{"compound": "double perovskite barium magnesium tungstate", "method": "PBEsol, harmonic, on the crystal relaxed again in that", "ω_max(Γ) with LO-TO splitting [cm⁻¹]": 806}
{"compound": "orthorhombic gadolinium scandium oxide", "space_group": "No. 62", "system": "lattice parameters and atomic positions from r2SCAN+D3", "method": "HSE06", "remark": "on the structure from r²SCAN+D3", "clamped-ion dielectric permittivity ε(∞)": 4.21}
{"compound": "hexagonal close-packed osmium", "method": "r²SCAN", "shear modulus of a randomly oriented polycrystal [GPa]": 280, "effective isotropic Young modulus Y [GPa]": 691, "effective isotropic Poisson ratio": 0.232, "elastic constant C11 [GPa]": 786, "elastic constant C12 [GPa]": 240, "elastic constant C13 [GPa]": 235, "observed": "shear modulus 275.2 GPa (single crystal, Hill average of measured single-crystal constants), Young's modulus 620 GPa (hexagonal, 298 K), Poisson's ratio 0.25 (hexagonal, 293 K), C11 749.5 GPa (single crystal, 300 K), C12 229.9 GPa (single crystal, 300 K), C13 217.8 GPa (single crystal, 300 K)"}
{"compound": "Fe2MnGa", "space_group": "Fm-3m", "method": "rev-vdW-DF2", "remark": "in its own antiferromagnetic order", "total magnetic moment per atom [μ_B/atom]": 0.0}
{"compound": "corundum-type Co4Nb2O9", "method": "HSEsol", "spin moment per Co atom [Bohr magnetons]": 2.59, "observed": "ordered moment 3 μB (for Co, approximate, neutron diffraction)"}
{"compound": "CsGdZnTe3", "space_group": "Cmcm", "system": "on the r2SCAN+rVV10 structure", "method": "LC-ωPBE", "calculated band gap [eV]": 6.4, "observed": "band gap 2.12 eV (orthorhombic, approximate)"}
{"compound": "cubic GdAl2", "space_group": "No. 227", "method": "BLYP", "V/N [Å³/atom]": 21}
{"compound": "CsCl-type caesium iodide", "method": "LAK", "shear modulus of a randomly oriented polycrystal [GPa]": 8.05, "effective isotropic Young modulus Y [GPa]": 20.5, "effective isotropic Poisson ratio": 0.271, "elastic constant C11 [GPa]": 27.1, "elastic constant C12 [GPa]": 8.8, "elastic constant C13 [GPa]": 8.8, "observed": "shear modulus 7.24 GPa (CsCl type, 298 K, Hill average of measured single-crystal constants, ultrasonic pulse), Young's modulus 18 GPa (cubic, polycrystal, 293 K), Poisson's ratio 0.26 (CsCl type), C11 24.5 GPa (single crystal, 293 K, ultrasonic), C12 6.7 GPa (300 K)"}
{"compound": "rock-salt RbI", "space_group": "Fm-3m", "method": "revTPSS", "transverse optical phonon frequency at the Γ point [cm⁻¹]": 66.0, "observed": "zone-centre TO phonon 74.32 cm⁻¹"}
{"compound": "monoclinic Bi4O3(BO3)2", "space_group": "No. 14", "method": "HSEsol", "remark": "of the electrons alone, at long wavelengths", "n": 2.19, "refractive index anisotropy (Δn)": 0.0388}
{"compound": "cubic lithium hydride", "space_group": "No. 225", "method": "PBE0", "clamped-ion dielectric permittivity ε(∞)": 3.94, "observed": "electronic permittivity 3.61"}
{"compound": "rock salt europium(II) telluride", "space_group": "No. 225", "method": "rev-vdW-DF2", "total magnetic moment per atom [μ_B/atom]": 3.5}